DFT results

HSE gives RbNaCd3O4 [Cm, No. 8] a calculated band-gap energy of 1.78 eV.

r2SCAN+rVV10 gives Ba3Yb2O5Cl2 [I4/mmm, No. 139] (remark: the magnetic order is undecided) a net magnetization of 0.00 μB per atom.

the learned potential PET-MAD, at its own relaxed structure and not DFT's gives CuB2O4 [P2_1/c, No. 14] a MLIP-relaxed volume of 9.19 Å3/atom, a MLFF-predicted E_form after MLFF relaxation of -1.965 eV atom⁻¹ and a MLIP energy above competing phases (MLIP-relaxed structures) of 67 meV/atom. Measurements on CuB2O4 (I-42d) find a volume of 8.90 Å³/atom (diffraction).

r²SCAN predicts that RbNa3O2 [P4/nmm, No. 129] has an enthalpy of formation of -1.28 eV atom⁻¹.

r2SCAN+rVV10 gives ZrSiTe [P-3m1] a calculated density of 5.88 g/cm^3, a cohesion energy of 5.21 eV atom⁻¹ and a total DOS at the Fermi energy of 0.24 per eV per atom. As measured, ZrSiTe (tetragonal, P4/nmm) has a density of 6.309 g/cm³ (X-ray density from lattice parameters).

r²SCAN gives Os5Cu3 [P-6m2] a net magnetization of 0.00 μB per atom.

r²SCAN gives K2PdSb2 [Cmcm] an enthalpy of formation of -0.59 eV atom⁻¹.

r2SCAN+D4 gives Au(AsF6)F2 [P-1] a lattice energy (E_latt) of 75.5 kJ/mol.

r²SCAN gives YbZr2O5 [Cmcm, No. 63] a calculated density of 6.11 g/cm^3, an energy relative to competing phases of 33 meV/atom and a cohesion energy of 7.05 eV atom⁻¹.

PBEsol, at 300 K with vibrations gives Li5Te2Br [P3m1, No. 156] a PBEsol volume at room temperature including vibrational effects of 24.02 Å3/atom.

r2SCAN+U gives MgNiTc2O6 [R32, No. 155] an enthalpy of formation of -1.90 eV atom⁻¹.

HSE gives KLaN2H2 [I4/mcm, No. 140] an enthalpy of formation of -0.56 eV atom⁻¹.

GGA-PBE predicts that K2PtO3 [C2/m, No. 12] has a net magnetization of 0.00 μB per atom.

r²SCAN gives ScV2Al4 [I4/mmm, No. 139] a modulus of rigidity of 92 GPa and an elastic modulus (E) of 222 GPa.

r²SCAN gives Na3Rh4Si4 [I-43m, No. 217] an enthalpy of formation of -0.60 eV atom⁻¹.

HSE predicts that Sr5NbN5 [Pbcm, No. 57] (remark: without LO-TO splitting) has a highest optical phonon frequency at Γ of 793 cm⁻¹.

r²SCAN predicts that NaRhGeO4 [Imma, No. 74] has a net magnetization of 0.00 μB per atom.

GGA-PBE gives NaBeSb [P63/mmc] an average volume per atom of 23.4 Å3/atom. Experimentally, it has a volume of 23.10 Å³/atom (diffraction).

r2SCAN+rVV10 predicts that RbKBr2 [R-3m, No. 166] has a net magnetization of 0.00 μB per atom.

HSE gives HfWO5 [C2/c, No. 15] a calculated smallest direct band-gap energy Eg,dir of 4.25 eV and a calculated density of 6.06 g/cm^3.

r²SCAN gives CaGd2TlN [P4/mmm, No. 123] a calculated density of 8.20 g/cm^3, a cohesion energy of 4.39 eV atom⁻¹ and a total DOS at the Fermi energy of 0.09 per eV per atom.

r2SCANh gives ScBS3 [P2_1, No. 4] an average volume per atom of 20.3 Å3/atom.

r²SCAN predicts that ZrBeSi [I4_1md, No. 109] has a modulus of rigidity of 120.2 GPa and an elastic modulus (E) of 282 GPa.

r²SCAN predicts that NaPtAs [P6_3/mcm, No. 193] has a calculated density of 7.50 g/cm^3, a cohesion energy of 3.76 eV atom⁻¹ and a total DOS at the Fermi energy of 0.34 per eV per atom.

r²SCAN gives AgCuF3 [P-1, No. 2] a max. atomic moment of 0.74 μ_B, a Js of 0.00 T and an energetic preference for ferromagnetism over the lowest-lying alternative ordering of -29 meV per magnetic atom.

r²SCAN predicts that Fe7CoN [I-4m2] has an average volume per atom of 11.2 Å3/atom.

r²SCAN gives Rh3Sb2S2 [I2_13, No. 199] a net magnetization of 0.00 μB per atom.

r²SCAN gives Ba4Cu2InVO10 [Fmm2] a modulus of rigidity of 46 GPa and an elastic modulus (E) of 120 GPa.

r²SCAN gives TiCoH4 [P4/nmm, No. 129] an average volume per atom of 6.3 Å3/atom.

r²SCAN gives Ni3Se2S [Cm, No. 8] an enthalpy of formation of -0.37 eV atom⁻¹.

HSE gives TlCoCl3 [R-3c, No. 167] an enthalpy of formation of -1.16 eV atom⁻¹.

r²SCAN gives K2Li3CuS3 [Imm2, No. 44] a calculated density of 2.53 g/cm^3, an energy relative to competing phases of 51 meV/atom and a cohesion energy of 3.35 eV atom⁻¹.